Computed values

Formula	Space group	Case	Functional	Computed band gap [eV]	expt.
magnesium silicon nitride (MgSiN2)	P3m1, #156	lattice parameters set to MgGeN2 values	GGA-PBEsol	1.03	unstrained MgSiN2 (wurtzite-type superstructure, orthorhombic, Pna21): band gap = 5.6 eV (powder, X-ray absorption and emission spectroscopy)
SnSiGe	Cm, #8	ε_biax = +1.6% in the (100) plane	HSE	0.43	-
AgNiAsCl	R3m, #160	ε_biax = -0.75% in the (0001) plane	GGA-PBEsol	0.00	-
Eu2OTe	R-3m, #166	+2.4% axial strain in the [11-20] direction	GGA-PBE	0.00	-